Computed values

We ran PBEsol on ZrNi2Si2 (space group I4/mmm) (at 7.5 gigapascals) and found that its volume is 13 Å³/atom. Measurements on ZrNi2Si2 (I4/mmm) at ambient pressure find a volume of 13.61 Å³/atom (diffraction). We ran PBEsol on Zr2MgIn (space group Pmmm) and found that its volume is 21 Å³/atom. When SrMn2As2 (space group P-3m1) is calculated with LDA (remark: not the ground state), the volume is 19 Å³/atom. When CsMg4PAs2 (space group P4/mmm) (at 4.5 gigapascals) is calculated with HSE06, the volume is 23 Å³/atom.